Computed values

BaTeO₃ (space group P2₁/m, #11) by r²SCAN+rVV10 => ΔEf -2.15 eV/atom
LaHg (space group Cmcm) by DFT-r2SCAN => volume 30.5 Å3/atom [measured: LaHg (Pm-3m): volume = 28.25 Å³/atom (diffraction)]
Na5Cu4O9 (space group P-1) by DFT-r2SCAN => volumetric mass density 4.40 g/cc, formation energy ΔEcp relative to the most competing phases 100 meV per atom, cohesive energy 3.65 eV/atom
CsGaI₄ (space group P4₂/nmc, #137) by rev-vdW-DF2 => volumetric mass density 3.92 g/cc, formation energy ΔEcp relative to the most competing phases 51 meV per atom
Cu₂TcCl₆ (space group R3̄, #148), double counting: following, kelvin: 600 by PBEsol+DMFT at 600 K, paramagnetic => DMFT gap in the paramagnetic phase 1.3 eV, max. long-lived local moment mz (DMFT, PM phase) 2.8 μ_B, largest equal-time local moment along one axis in DMFT 3.00 μ_B
KNiP₃O₉ (space group R3, #146) by DFT-r2SCAN => volumetric mass density 2.72 g/cc, cohesive energy 5.20 eV/atom
Mg₃(SO₄)₂(OH)₂ (space group C2/m, #12) by DFT-HSE06 => calculated band gap Eg 7.75 eV
Li₂MnOSe (space group P4/mbm, #127) by DFT-r2SCAN => volume 12.9 Å3/atom
CaPdO2 (space group C2/m) by DFT-HSE06 => calculated band gap Eg 2.68 eV
AuSn2 (space group Pa-3) by DFT-r2SCAN => net spin moment 0.00 μ_B/atom
Li6Al (space group R-3m) by DFT-PBE => ΔEf -0.06 eV/atom
KInTe₂ (space group I4/mcm, #140) by DFT-PBE => volume 36.2 Å3/atom [measured: volume = 33.78 Å³/atom (296 K, diffraction)]
Zr2AlSi2 (space group P4/mbm) by DFT-PBE => volume 17.3 Å3/atom
Ca₇Se₆Cl₂ (space group Fm3̄m, #225) by r²SCAN+rVV10 => ΔEf -2.24 eV/atom
CsAuO₂ (space group C2/c, #15) by r²SCANh => ΔEf -0.85 eV/atom
Al2TeO6 (space group P-31m) by DFT-r2SCAN => shear modulus G 178 GPa, E-modulus 431 GPa
Sr2LuTaO6 (space group P21/c) by DFT-HSE06 => volume 13.8 Å3/atom
hR6-CaSi₂ by DFT-r2SCAN => ΔEf -0.43 eV/atom [measured: formation enthalpy = -151.04 kJ/mol]
Li₃MnH₆ (space group P2₁/c, #14) by DFT-r2SCAN => ΔEf -0.27 eV/atom
MnPdCuIn (space group F4̄3m, #216) by DFT-r2SCAN => volumetric mass density 9.05 g/cc, cohesive energy 3.70 eV/atom, density of states at the Fermi level 0.36 per eV per atom
KPb₂BiO₆ (space group C2/m, #12) by DFT-HSE06 => calculated minimum vertical gap between the valence and conduction bands 2.60 eV
LaTh₂C₂ (space group P3̄m1, #164) by r²SCAN+rVV10 => volumetric mass density 8.88 g/cc, formation energy ΔEcp relative to the most competing phases 70 meV per atom, cohesive energy 6.75 eV/atom, density of states at the Fermi level 0.62 per eV per atom
Rb4Fe2S5 (space group P-1) by DFT-PBE => ΔEf -0.92 eV/atom
BaReO₃ (space group P6₃/mmc, #194) by DFT-r2SCAN => volume 13.6 Å3/atom
NiMn₂F₆ (space group P2/m, #10) by r²SCAN+U => maximum on-site magnetic moment 4.27 μ_B, saturation magnetic polarisation Js 0.80 T, energy of the lowest non-ferromagnetic order relative to the ferromagnetic state -17.6 meV per magnetic atom
LuFe₂Ga₂ (space group I4/mmm, #139) by DFT-r2SCAN => volume 16.1 Å3/atom
InGaSeS2 (space group Cmc21) by G0W0@r²SCAN (with r²SCAN's spin-orbit coupling added) => calculated Eg^dir (G0W0+SOC) 2.76 eV, calculated ΔEg (direct minus fundamental, SOC-corrected G0W0) 0.12 eV
Ba2HfZrO6 (space group Fm-3m) by DFT-r2SCAN => calculated minimum vertical gap between the valence and conduction bands 3.94 eV
B2 VFe by DFT-PBE => shear modulus G 62 GPa, E-modulus 170 GPa [measured: shear modulus = 65.6 GPa (ultrasonic pulse-echo)]
dolomite-type SrSn(BO₃)₂ by r²SCAN+U => calculated minimum vertical gap between the valence and conduction bands 5.15 eV
Ti5SiBi2 (space group I4/mcm), double counting: fixed, kelvin: 600 by PBEsol+DMFT at 600 K with a fixed double counting, paramagnetic => DMFT gap in the paramagnetic phase 0.0 eV, effective mass enhancement from dynamical mean-field theory 1.3, DMFT-calculated electronic heat capacity coefficient per f.u. 21.6 mJ/(mol K²), max. long-lived local moment mz (DMFT, PM phase) 0.2 μ_B, largest equal-time local moment along one axis in DMFT 1.70 μ_B
NaMn3O6 (space group Cmcm) by r²SCAN+rVV10 => compression modulus 71 GPa